crystal; space group; system; theory; remark; result; experiment
SrAg₂; Imma, no. 74; (110) facet, 4.0 Å film; GGA-PBE; -; computed E_g 0.0 eV; -
GaAlO₃; Cm, no. 8; neutral V(O) (next to 1 Al and 3 Ga), 30-atom cell, from the pure elements; GGA-PBEsol; -; defect formation energy 4.9 eV; -
SiSn; R3̄m, no. 166; (101̄1) facet, 14.3 Å film, hydrogen-capped; GGA-PBEsol; -; E_surf with the bulk solid and H₂ molecules as reference states 0.203 J/m2; -
WTiN₂; P3̄m1, no. 164; (101̄0) facet, 9.9 Å film; GGA-PBEsol; doubtful: it includes the strain energy of another functional's geometry; E_surf 1.5 J/m2; -
Cd₃SSe₂; P3̄m1, no. 164; neutral Se(S), 24-atom cell, from the pure elements; PET-MAD-S 1.6 (machine-learned potential); -; defect formation energy 0.2 eV; -
In2Ga2AlAs5; Cm; -; PBE0; -; "computed widest DOS gap near the Fermi level E_F 1.190 eV; computed gap between the highest occupied and lowest unoccupied levels 1.190 eV"; -
YInO₃; R3c, no. 161; -; GGA-PBE; -; "length of lattice vector a 5.685 angstrom; unit-cell edge length c 14.96 angstrom; mass density 5.992 g/cm3; avg. NN distance r_NN 2.172 angstrom; average nearest-neighbor distance around Y (CN = 6) 2.299 angstrom"; -
PdPb₂; I4/mcm, no. 140; (101) facet, 6.7 Å film; LDA; -; electronic density of states near the Fermi level (within about 0.2 eV) 0.732 states/eV per atom; -
Pd; Fm3̄m, no. 225; (001) facet, 15.5 Å film; PET-OMAD-S (machine-learned potential); -; E_surf 1.8 J/m2; Pd (fcc, Fm-3m): mean surface energy 2.1 J/m²
TaWN2; Pmm2; -; r2SCAN+rVV10; -; electronic density of states near the Fermi level (within about 0.4 eV) 0.381 states/eV per atom; -
NiCu; P-6m2; (11-20) surface, 8.6 Å film; GGA-PBE; -; vacuum work function 4.5 eV; -
GeSc₂TiO₆; R3, no. 146; -; RPBE; -; computed E_g 1.7 eV; -
TiMo₃N₄; P6̄m2, no. 187; neutral V(Ti), 32-atom cell; GGA-PBEsol; -; "mean outward NN displacement Δr around the defect 0.076 angstrom; largest displacement of a host atom 0.166 angstrom"; -
Al₂CS; R3m, no. 160; -; r²SCAN; doubtful: it includes the strain energy of another functional's geometry; E_form -0.6 eV/atom; -
orthorhombic InS; Pnnm, no. 58; (001) facet, 7.9 Å film; GGA-PBE; -; computed smallest direct gap 1.426 eV; bulk InS (orthorhombic, Pnnm): smallest direct gap 2.58 eV (single crystal, 10 K, optical absorption)
Zn₅S₃Te₂; C2, no. 5; -; Stillinger-Weber (force field); -; cell volume per atom 23 Å3/atom; -
MgPb₂Br₆; P3̄1m, no. 162; -; GGA-PBE; -; average electron effective mass 0.36 m0; -
Hg₃ZnSe₂Te₂; P1, no. 1; neutral V(Zn), 32-atom cell, from the pure elements; GGA-PBEsol; -; defect formation energy 1.9 eV; -
MnZnO2; P1; neutral Zn vacancy (site 2 of 2), 32-atom cell, from the pure elements; r²SCAN; doubtful: it includes the strain energy of another functional's geometry; defect formation energy 3.1 eV; -
RuCoSi₂; P2₁, no. 4; (001) facet, 9.1 Å film; r²SCAN; -; vacuum work function 4.5 eV; -
Hf₂GeSiTe₂; P4̄m2, no. 115; -; GGA-PBEsol; -; electronic density of states near the Fermi level (within about 0.4 eV) 0.169 states/eV per atom; -
NaLi₅ZnGa₂; Cm, no. 8; -; GGA-PBEsol; -; "average nearest-neighbor distance around Na (CN = 10) 3.108 angstrom; average nearest-neighbor distance around Li (CN = 10) 2.948 angstrom"; -
Si3C2Ge; P3m1; (11-20) surface, 9.8 Å film; LDA; doubtful: it includes the strain energy of another functional's geometry; E_surf 1.0 J/m2; -
TiGeO₄; Cmmm, no. 65; (010) facet, 12.9 Å film; PW91; doubtful: it includes the strain energy of another functional's geometry; E_surf 0.7 J/m2; -
Ga₂AlAs₃; P2₁, no. 4; neutral V(Ga) (site 1 of 2), 24-atom cell, from the pure elements; vdW-DF-cx; doubtful: it includes the strain energy of another functional's geometry; defect formation energy 3.1 eV; -
B2 NiAl; Pm3̄m, no. 221; (110) facet, 10.1 Å film; WC; doubtful: it includes the strain energy of another functional's geometry; E_surf 1.8 J/m2; -
GaPO4; I-4; -; GGA-PBEsol; -; "length of lattice vector a 4.933 angstrom; unit-cell edge length c 7.428 angstrom; mass density 3.025 g/cm3; avg. NN distance r_NN 1.589 angstrom; shortest interatomic distance 1.542 angstrom"; GaPO4 (α-quartz homeotype, P3121): density 3.57 g/cm³ (single crystal, 298 K)
La₃BiAl₄O₁₂; Im3̄m, no. 229; -; TPSS; doubtful; hole effective mass m_h* harmonically averaged over directions 1.464 m0; -
2H-SnS2; P-3m1; Sb substituting for Sn, 1 in 9; PBE+D3; doubtful: it includes the strain energy of another functional's geometry; substitution energy 1.1 eV; -
Ta₂O₅; Pmmn, no. 59; (010) facet, 6.6 Å film; revTPSS; -; ionization potential 5.6 eV; -
LaTaO4; Cmc21; (010) surface, 22.5 Å film; GGA-PBE; -; ionization potential 6.1 eV; -
Y₆GaB₂Pb; P4/mmm, no. 123; -; TPSS; -; electronic density of states near the Fermi level (within about 0.4 eV) 0.573 states/eV per atom; -